BaCa3Se4 in P4/mmm was studied in PET-MAD-S 1.6 (machine-learned potential), where its K_0 equals 47 GPa. Within HSE06 hybrid DFT, Pb₅Se₆Zn in C2/m (at the lattice parameters of Pb₅CdSe₆) is found to have an average nearest-neighbor distance ⟨d_NN⟩ of 2.862 Å and an avg. NN distance at the Zn site (6 neighbors) of 2.798 Å. TiNb2Al9 in P-3m1 was studied in HSE06 hybrid DFT (remark: doubtful: it includes the strain energy of another functional's geometry), where its heat of formation equals -0.4 eV/atom. K5AuI4 in I4/mmm was studied in r2SCAN+D3(BJ), where its average volume per atom equals 42 Å3/atom. HgZn3S3Te in R3m (+1.6% uniaxial strain along [1-100], other dimensions held) was studied in HSE06 hybrid DFT, where its E(ε) − E(0) equals 1.810 meV per atom and its uniaxial stress σ (positive in tension) equals 1.525 GPa. Within MACE-MPA-0 (machine-learned potential), Ta2W3Ti4 in P-3m1 is found to have an elastic tensor component C44 of 23.43 GPa, a ν (Hill average) of 0.404, an isotropic aggregate V_P of 3.926 km/s, a transverse sound velocity v_t of the polycrystalline aggregate of 1.574 km/s and a Debye temperature Θ_D from the average sound velocity of 208.2 K. Within DFT (PBEsol), GeN₄Sc₂Zn in I4̄ is found to have a computed lowest direct band-gap energy E_dir of 2.901 eV. Within DFT (PBEsol), Cu3SbS2Te2 in Cmm2 is found to have a density of states within about 0.2 eV of the Fermi energy of 0.300 states/eV per atom. Ca2Al7GaO14 in P1 was studied in DFT-LDA (remark: doubtful), where its harmonic average of the effective mass of holes over crystal directions equals 1.640 m₀. Within TPSS, L10 FeNi is found to have an average volume per atom of 11 Å3/atom. As measured, it has a volume of 11.49 Å³/atom (diffraction). Within PBE0, NbN (niobium(III) nitride) in I4₁md is found to have a computed E_g of 1.5 eV. Experiment gives NbN (Fm-3m) a band gap of 0 eV (a metal, no gap). Within r2SCAN meta-GGA, Au₂Ga₂HfIr₂Ti in P4̄m2 is found to have a heat of formation of -0.5 eV/atom. Within r2SCAN+D3(BJ)-ATM, CsLiPdF6 in P312 is found to have a heat of formation of -2.3 eV/atom. Within r2SCAN meta-GGA, P₂TiY in R3̄m is found to have an average volume per atom of 19 Å3/atom. AlIrRhZn in F4̄3m was studied in r2SCAN meta-GGA, where its heat of formation equals -0.8 eV/atom. Cu₄InZr in F4̄3m was studied in MACE-MPA-0 (machine-learned potential), where its average volume per atom equals 15 Å3/atom. Ta2SiP in P4mm (on the lattice of W2SiP) was studied in HSE12s, where its computed E_g equals 0.0 eV. BaMgAl2Si in Imm2 was studied in DFT (PBEsol), where its Debye temperature Θ_D from the average sound velocity equals 381.2 K. PtSe in R3m (+3% biaxial strain parallel to (0001)) was studied in r2SCAN meta-GGA, where its lattice parameter a equals 10.90 Å, its unit-cell edge length c equals 3.464 Å, its ρ equals 11.49 g/cm3, its average nearest-neighbor distance ⟨d_NN⟩ equals 2.547 Å, its shortest center-to-vertex distance in the Se coordination polyhedron equals 2.547 Å and its distance from selenium to the furthest atom in its first coordination sphere equals 2.661 Å. AgCNb₂ in R3̄m was studied in DFT-LDA, where its lowest zone-centre optic mode frequency (negative when imaginary) equals 78.71 cm⁻¹. AgMgZn₂ in P4/mmm was studied in HISS, where its density of states within about 0.2 eV of the Fermi energy equals 0.259 states/eV per atom and its average electron speed at the Fermi level equals 13.09 10⁵ m/s. Within r2SCAN meta-GGA, CdMg₂O₃ in P3̄m1 (+1.6% biaxial strain parallel to (101̄0)) (remark: doubtful) is found to have a lattice thermal conductivity parallel to c (300 K) of 6.504 W/m-K. BaCa₂P₂ in P3̄m1 (+1.5% axial strain in the [112̄0] direction) was studied in r2SCANh, where its computed E_g equals 2.3 eV. Ga₃LaSc₂ in P4/mmm was studied in r2SCAN meta-GGA, where its density of states within about 0.2 eV of the Fermi energy equals 0.453 states/eV per atom. HfPt₃S₈ in P3̄m1 ((0001) biaxial strain, ε_∥ = +3%, ε_⊥ = 0) was studied in r2SCAN+D3(BJ), where its computed E_g equals 0.8 eV. Within BEEF-vdW, Br₇IMg₂V₂ in Cm (remark: not the ground state) is found to have an average volume per atom of 30 Å3/atom. MgSbS2Cl in C2/m was studied in DFT (PBEsol), where its harmonic average of the effective mass of holes over crystal directions equals 1.528 m₀, its polycrystalline shear modulus in the Voigt-Reuss-Hill approximation equals 24.19 GPa, its Young's modulus (Voigt–Reuss–Hill average) equals 59.78 GPa, its maximum zone-centre vibrational frequency of the computational cell equals 349.1 cm⁻¹, its ν (Hill average) equals 0.235 and its isotropic aggregate V_P equals 4.334 km/s. Within GFN1-xTB (tight binding), CV₂ in P3̄m1 (+2.4% axial strain in the [112̄0] direction) is found to have an average volume per atom of 11 Å3/atom. In experiments on unstrained CV2 (Pbcn), the volume is 10.99 Å³/atom (diffraction). Within DFT (PBEsol), Hf2ZrN2 in R-3m is found to have a K_0 of 215 GPa. AuV₂ in C2/m (-2.4% axial strain in the [001] direction) was studied in MS0, where its density of states within about 0.2 eV of the Fermi energy equals 1.048 states/eV per atom, its E(ε) − E(0) equals 3.964 meV per atom and its uniaxial stress σ (positive in tension) equals -2.923 GPa. BaInPt₂ in R3̄m was studied in DFT (PBEsol), where its lowest zone-centre optic mode frequency (negative when imaginary) equals 56.47 cm⁻¹, its phonon-limited basal-plane resistivity at 300 K equals 11.96 μΩ·cm, its phonon-limited resistivity along the c axis at 300 K equals 96.82 μΩ·cm, its dimensionless electron–phonon coupling λ_el-ph equals 0.330 and its 300 K electron mean free path equals 9.882 nm. Ba₂LaNbO₆ in R3̄ (+1.6% biaxial strain parallel to (0001)) was studied in r2SCAN meta-GGA, where its lowest zone-centre optic mode frequency (negative when imaginary) equals 63.90 cm⁻¹, its ⟨ε_∞⟩ equals 4.485, its long-wavelength index of refraction (isotropic average) equals 2.118 and its n_e − n_o equals -0.027.